Calculated properties

DFT (PBE) run on LuAl3O6 (R-3) finished: formation energy = -3.06 eV per atom
SCAN run on LaBiAl₂O₆ (#121) finished: electron effective mass = 0.30 electron masses
PET-OMAD-S (machine-learned potential) run on Al4Hf3C6 (R-3m) finished: volume = 11.8 Å³ per atom
DFT-LDA run on SnGe₂N₄ (#74), under biaxial strain of -1% in the (001) plane finished: hole mass (harmonic mean over directions) = 0.745 m_e
MACE-MPA-0 (machine-learned potential) run on HfNbWC₃ (#156) finished: volume = 11.3 Å³ per atom
HSE06@PBE run on alpha-Si₃N₄ (#159), under biaxial strain of +0.75% in the (0001) plane finished: computed band gap = 5.95 eV; vs observed: unstrained Si3N4 (P31c): optical gap = 5.6 eV (powder, diffuse reflectance edge)
DFT (PBE) run on SiAs₂CSe₅ (#156) (remark: doubtful: it includes the strain energy of another functional's geometry) finished: formation energy = 0.43 eV per atom
DFT-LDA run on Zr2S3Se (P3m1) finished: computed band gap = 0.29 eV
DFT (PBE) run on CoC₂N₂S₂, ultrathin sheet, +6% in-plane uniaxial strain perpendicular to the shortest lattice vector (remark: without LO-TO splitting) finished: highest zone-center phonon = 2060 cm⁻¹
DFT (PBEsol) run on Ag₉InSnBi (#38), uniaxial [100] strain of +1.5%, laterally clamped finished: density of states within about 0.4 eV of the Fermi level = 0.291 states/eV per atom, energy relative to the unstrained cell = 1.384 meV/atom, uniaxial stress, positive in tension = 1.740 GPa
EAM (force field) run on ordered W₀.₂Mo₀.₈ (#69), shear strain of +3.6% between the [001] and [010] directions finished: energy relative to the unstrained cell = 9.260 meV/atom, shear stress = 5.189 GPa
DFT-LDA run on IrPtCo₂Cu₂ (#156), +1% [0001] uniaxial strain finished: magnetic moment = 0.60 μB per atom
optB88-vdW run on TaWSe2Te2 (P-6m2) finished: density of states within about 0.2 eV of the Fermi level = 0.535 states/eV per atom
PW91 run on PtAg3 (Pm-3m) finished: density of states within about 0.2 eV of the Fermi level = 0.282 states/eV per atom, mean Fermi velocity = 8.598 10⁵ m/s
DFT (PBE) run on HfMoN₂ (#174), +2% [0001] uniaxial strain finished: lattice constant a = 5.252 Å, lattice constant c = 5.977 Å, density = 10.55 g/cm³, mean distance to the nearest neighbour = 2.072 Å, shortest distance from Mo to its first shell of neighbours = 1.998 Å, longest distance from Mo to its first shell of neighbours = 2.199 Å
DFT (PBE) run on MnCoPdNi (#47) finished: volume = 12.7 Å³ per atom
GFN1-xTB (tight binding) run on Sn3Si7 (R3m) finished: elastic constant C44 = 26.42 GPa, Poisson's ratio (Hill average) = 0.301, Vickers hardness (empirical estimate) = 4.830 GPa, longitudinal speed of sound in a polycrystal = 5.502 km/s, transverse speed of sound in a polycrystal = 2.938 km/s, elastic Debye temperature = 335.2 K
DFT (PBEsol) run on omega-Zr finished: lowest optical phonon at the zone centre (negative if imaginary) = 67.38 cm⁻¹
r2SCAN meta-GGA run on beta-MnB, ferromagnetic (010) planes stacked antiferromagnetically finished: magnetic moment = 0.00 μB per atom; vs observed: MnB (Pnma): saturation moment per atom = 0.93 μB (VSM)
DFT (PBEsol) run on GeSiO4 (Cmmm), +2.4% uniaxial strain along [001], other dimensions held finished: computed smallest direct gap = 2.690 eV
HSE06 hybrid DFT run on VNbS₄, ultrathin sheet, +4% in-plane biaxial strain finished: magnetic moment = 0.33 μB per atom
DFT (PBEsol) run on Sc₄AlInN₆ (#6) finished: mean distance from the Al site to its 6 nearest neighbours = 2.159 Å
MS2 run on CdZnTe2 (P-4m2), +0.8% uniaxial strain along [001] finished: volume = 31.0 Å³ per atom
PET-OMat-S (machine-learned potential) run on Fe5Ni3 (C2) finished: volume = 11.4 Å³ per atom